Calculated properties

crystal & symmetry & case & theory & remark & result & experiment \\
\hline
orthorhombic AgCu2PS4 & No. 31 & Pd at the Cu position, 12.5% Pd-doped & DFT-HSE06 & doubtful & theoretical widest DOS gap near the Fermi level EF 1.138 eV & - \\
pyrochlore Ca2Sb2O7 & - & neutral antisite Ca on the Sb sublattice, 44-site supercell & DD-r2SCANH & - & theoretical widest DOS gap near the Fermi level EF 1.849 eV; theoretical energy separation between the highest filled and lowest empty states 1.158 eV; total spin magnetic moment of the cell 3 μB; largest local spin magnetic moment μ_spin 0.847 μB & undoped Ca2Sb2O7 (weberite, Imma): band gap = 3.9 eV \\
Ge2Bi2Te5 & R3m & Sb substituting for Ge (site 2 of 2), 1 in 8 & DFT-HSE06 & - & theoretical widest DOS gap near the Fermi level EF 0.339 eV; theoretical energy separation between the highest filled and lowest empty states 0.000 eV & - \\
Li2RhO2F & P-3m1 & neutral Li vacancy, 54-atom cell & HISS & - & theoretical widest DOS gap near the Fermi level EF 3.813 eV; theoretical energy separation between the highest filled and lowest empty states 0.501 eV; total spin magnetic moment of the cell 1 μB; largest local spin magnetic moment μ_spin 0.178 μB & - \\
rhombohedral Sr2ScRuO6 & No. 148 & F at the O position, 1/18 substitution & DFT-PBEsol & not the ground state & theoretical widest DOS gap near the Fermi level EF 0.836 eV; theoretical energy separation between the highest filled and lowest empty states 0.000 eV & - \\
trigonal InGa2Al5N8 & No. 156 & Sn at the In position, 1/4 substitution & GAM & - & theoretical widest DOS gap near the Fermi level EF 1.561 eV; theoretical energy separation between the highest filled and lowest empty states 0.000 eV & - \\
orthorhombic Na2PdS2 & No. 36 & Se at the S position (5-fold site), 1/20 substitution & HISS+SOC & - & theoretical widest DOS gap near the Fermi level EF 2.552 eV; theoretical energy separation between the highest filled and lowest empty states 2.552 eV & - \\
trigonal Ga3AlPAs3 & No. 156 & Sb at the P position, 1/4 substitution & DFT-HSE06 & - & theoretical widest DOS gap near the Fermi level EF 1.487 eV; theoretical energy separation between the highest filled and lowest empty states 1.487 eV & - \\
monoclinic Sc3AlO6 & No. 12 & - & DFT-PBEsol & - & theoretical widest DOS gap near the Fermi level EF 3.249 eV; theoretical energy separation between the highest filled and lowest empty states 3.249 eV & - \\
monoclinic BaThP2O8 & No. 15 & neutral O vacancy (site 1 of 4), 48-site supercell & mTASK & - & theoretical widest DOS gap near the Fermi level EF 4.697 eV; theoretical energy separation between the highest filled and lowest empty states 4.697 eV & - \\
rhombohedral Cs4CdNi3F12 & No. 166 & - & DFT-HSE06 & - & theoretical widest DOS gap near the Fermi level EF 5.838 eV; theoretical energy separation between the highest filled and lowest empty states 5.838 eV; largest local spin magnetic moment μ_spin 1.785 μB & - \\
lakargiite (CaZrO3) & - & - & r2SCAN0 & - & theoretical widest DOS gap near the Fermi level EF 6.853 eV; theoretical energy separation between the highest filled and lowest empty states 6.853 eV & - \\
orthorhombic RbBeCl3 & No. 36 & neutral F interstitial, 30-site supercell & DFT-HSE06 & - & theoretical widest DOS gap near the Fermi level EF 4.609 eV; theoretical energy separation between the highest filled and lowest empty states 2.215 eV; total spin magnetic moment of the cell 1 μB; largest local spin magnetic moment μ_spin 0.408 μB & - \\
In3GaAl2Sb6 & Pmm2 & P substituting for Sb (site 3 of 4), 1 in 24 & OFR2 & - & theoretical widest DOS gap near the Fermi level EF 0.350 eV; theoretical energy separation between the highest filled and lowest empty states 0.350 eV & - \\
cubic BN & - & - & HSEsol & - & theoretical widest DOS gap near the Fermi level EF 5.698 eV; theoretical energy separation between the highest filled and lowest empty states 5.698 eV & band gap = 6.0 eV (cubic) \\
orthorhombic BaAu2GeTe4 & No. 23 & Si at the Ge position, 1/4 substitution & PBE0 & - & theoretical widest DOS gap near the Fermi level EF 1.110 eV; theoretical energy separation between the highest filled and lowest empty states 1.110 eV & - \\
trigonal MgCd7Se4Te4 & No. 156 & neutral Se vacancy (site 1 of 4), 48-site supercell & DFT-HSE06 & - & theoretical widest DOS gap near the Fermi level EF 1.117 eV; theoretical energy separation between the highest filled and lowest empty states 1.117 eV & - \\
Cu2ZnSiS4 & Pmn21 & Ga substituting for Zn, 1 in 4 & DFT-r2SCAN & - & theoretical widest DOS gap near the Fermi level EF 0.609 eV; theoretical energy separation between the highest filled and lowest empty states 0.206 eV & undoped Cu2ZnSiS4 (orthorhombic, wurtzite-derived, Pmn21): band gap = 3.04 eV \\
monoclinic Sr2SiO4 & - & Ge at the O position (site 3 of 4), 1/16 substitution & rSCAN & - & theoretical widest DOS gap near the Fermi level EF 1.611 eV; theoretical energy separation between the highest filled and lowest empty states 1.611 eV & - \\
monoclinic B5As3Sb2 & No. 5 & Se at the Sb position, 1/6 substitution & vdW-DF2 & - & theoretical widest DOS gap near the Fermi level EF 1.176 eV; theoretical energy separation between the highest filled and lowest empty states 0.000 eV & - \\
orthorhombic CsPSSe2 & No. 71 & - & rev-vdW-DF2 & - & theoretical widest DOS gap near the Fermi level EF 1.281 eV; theoretical energy separation between the highest filled and lowest empty states 1.281 eV & - \\
orthorhombic CdGa2O4 & No. 40 & Cl at the O position (site 1 of 3), 1/24 substitution & DFT-r2SCAN & - & theoretical widest DOS gap near the Fermi level EF 1.685 eV; theoretical energy separation between the highest filled and lowest empty states 0.000 eV & undoped CdGa2O4 (Fd-3m): band gap = 3.5 eV (powder, diffuse reflectance) \\
NaRhSe2 & R-3m & Co substituting for Rh, 1 in 7 & GW (G0W0@r2SCAN) & - & theoretical widest DOS gap near the Fermi level EF 1.490 eV; theoretical energy separation between the highest filled and lowest empty states 1.490 eV & - \\
trigonal Rb3KNa2Bi2 & No. 156 & neutral Bi vacancy (site 2 of 2), 32-site supercell & DFT-r2SCAN & - & theoretical widest DOS gap near the Fermi level EF 0.229 eV; theoretical energy separation between the highest filled and lowest empty states 0.000 eV & - \\
monoclinic In7GaSe6S2 & No. 6 & - & HSE06+D3(BJ) & - & theoretical widest DOS gap near the Fermi level EF 1.358 eV; theoretical energy separation between the highest filled and lowest empty states 1.358 eV & - \\
YAP (YAlO3) & - & W at the Al position, 1/8 substitution & DFT-PBEsol & - & theoretical widest DOS gap near the Fermi level EF 3.186 eV; theoretical energy separation between the highest filled and lowest empty states 0.894 eV & - \\
triclinic CsSnGaF6 & No. 1 & neutral F vacancy (site 4 of 6), 27-site supercell & HSE12s & - & theoretical widest DOS gap near the Fermi level EF 2.128 eV; theoretical energy separation between the highest filled and lowest empty states 1.677 eV; total spin magnetic moment of the cell 1 μB; largest local spin magnetic moment μ_spin 0.108 μB & - \\
orthorhombic B4P3Sb & No. 38 & - & B3LYP & - & theoretical widest DOS gap near the Fermi level EF 1.769 eV; theoretical energy separation between the highest filled and lowest empty states 1.769 eV & - \\
monoclinic CaCoS2O8 & No. 12 & neutral H interstitial, 36-site supercell & optB88-vdW & doubtful & theoretical widest DOS gap near the Fermi level EF 1.157 eV & - \\
monoclinic NaAsS2 & No. 9 & - & DFT-HSE06 & - & theoretical widest DOS gap near the Fermi level EF 2.346 eV; theoretical energy separation between the highest filled and lowest empty states 2.346 eV & NaAsS2 (P21/c): band gap = 2.23 eV \\
monoclinic Cs4HClBr2 & No. 10 & Te at the Cl position, 1/4 substitution & DFT-HSE06 & - & theoretical widest DOS gap near the Fermi level EF 3.221 eV; theoretical energy separation between the highest filled and lowest empty states 0.852 eV; total spin magnetic moment of the cell 1 μB; largest local spin magnetic moment μ_spin 0.802 μB & - \\
trigonal Rb2KRhCl6 & No. 164 & Te at the Cl position, 1/18 substitution & DD-PBE0 & - & theoretical widest DOS gap near the Fermi level EF 3.412 eV; theoretical energy separation between the highest filled and lowest empty states 3.412 eV; total spin magnetic moment of the cell 1 μB; largest local spin magnetic moment μ_spin 0.478 μB & - \\